Simulation summary

Te2 Ti1 (space group R3m) by HSE06+D3(BJ) => average volume per atom 25.2 Å³/atom [measured: Te2 Ti1 (P-3m1): volume 26.76 Å³/atom (diffraction)]
Fe4 Pd1 Pt3 (space group C222) by GGA-PBEsol => net magnetic moment μ 1.62 μB/atom
BaMgO2 (space group P3121) by WC => average volume per atom 17.0 Å³/atom
C1 Hf4 N3 (space group P3̄m1), using the Nb₄CN₃ cell parameters by HISS => D(E) averaged from about 0.2 eV below to about 0.2 eV above EF 0.187 states/eV per atom
Al1 Cd1 In1 Te4 (space group I4̄), using the ZnInAlTe₄ cell parameters by HISS+SOC (remark: without LO-TO splitting) => highest Γ-point phonon frequency 334 cm⁻¹
ScBiSbInO6 (space group R3) by GGA-PBEsol (remark: without LO-TO splitting) => highest Γ-point phonon frequency 645 cm⁻¹
C1 Mg1 N2 (space group R3̄m) by GGA-PBEsol => lowest zone-centre optic mode frequency (negative when imaginary) 256.4 cm⁻¹, isotropic average of the lattice thermal conductivity tensor at 300 K 23.97 W m-1 K-1, κL perpendicular to c at 300 K 22.65 W m-1 K-1, phonon thermal conductivity along the c-axis at 300 K 26.61 W m-1 K-1, isotropic average of the lattice thermal conductivity tensor at 300 K in the absence of isotopic disorder 24.71 W m-1 K-1
BaHgAsH (space group P4/nmm) by DFT-LDA => theoretical energy band gap 0.00 eV
C2 Li1 Lu1 O6 (space group R3̄) by OFR2 => average volume per atom 10.3 Å³/atom
Li1 O4 Rb7 (space group P4̄3m) by MACE-MPA-0 (machine-learned potential) => formation enthalpy -0.97 eV per atom
BaPd2Sb (space group R-3m) by r²SCAN => resistivity–mean free path product in the basal plane 12.33 10⁻¹⁶ Ω m², ρ0λ along c 471.3 10⁻¹⁶ Ω m²
Co2 La2 Pb1 Si1 (space group P4mm) by HSE => lowest zone-centre optic mode frequency (negative when imaginary) 87.08 cm⁻¹
Ag2 Sr1 Zn2 (space group I4/mmm) by GGA-PBEsol => lowest zone-centre optic mode frequency (negative when imaginary) 49.44 cm⁻¹
YCoAl5 (space group P4/mmm), on the lattice of ScCoAl5 by r²SCAN+rVV10 => D(E) averaged from about 0.2 eV below to about 0.2 eV above EF 0.248 states/eV per atom
Al3 As1 Ga1 Sb3 (space group Pmm2), (100)-plane biaxial strain: +1.5%, cell clamped out of plane by GGA-PBEsol => strain energy per atom 5.157 meV atom⁻¹, avg. in-plane stress (+ = tension) 1.947 GPa
As1 B3 P1 Sb1 (space group P3m1) by N12 => transverse elastic wave velocity in the polycrystal 4.828 km s⁻¹, θD from the mean sound velocity 654.1 K